First-principles data

TaTi4C5 (R-3m), +3% uniaxial strain along [0001] | GGA-PBEsol | volume: 10.3 A^3/atom
ScI<sub>3</sub>O<sub>9</sub> (P6<sub>3</sub>) | LDA | volume: 14.2 A^3/atom [lab value: ScI3O9 (R-3): volume 14.67 Å³/atom (diffraction)]
Mg<sub>6</sub>ZnO<sub>7</sub> (R-3m), +2.4% biaxial strain in the (0001) plane | rigid-ion Morse (force field) | volume: 9.8 A^3/atom
ordered Ge<sub>0.5</sub>Sn<sub>0.5</sub>O (P4mm) | PET-OMat-S (machine-learned potential) | volume: 16.5 A^3/atom
W<sub>6</sub>Mo (R-3) | GGA-PBE | volume: 16.1 A^3/atom
InB<sub>3</sub>N<sub>2</sub>P<sub>2</sub> (P-6m2) | rev-vdW-DF2 | volume: 15.2 A^3/atom
MnSe (manganese selenide) (I-4m2) | LDA | volume: 21.5 A^3/atom [lab value: MnSe (P63mc): volume 24.70 Å³/atom (diffraction)]
rock-salt MgSe (Fm-3m) | r²SCAN | volume: 20.4 A^3/atom
Zn2GaAl3O8 (Cm), -1.5% biaxial strain in the (001) plane | MACE-MPA-0+D3(BJ) (machine-learned potential) | volume: 10.1 A^3/atom
SrVSb<sub>2</sub> (I4/mmm), +0.5% biaxial strain in the (110) plane | MACE-MPA-0 (machine-learned potential) | volume: 28.0 A^3/atom
AgCu<sub>2</sub>In (F-43m) | r²SCAN | volume: 15.4 A^3/atom
Cu<sub>2</sub>MnSnTe<sub>4</sub> (I-42m) | MACE-MPA-0 (machine-learned potential) | volume: 30.1 A^3/atom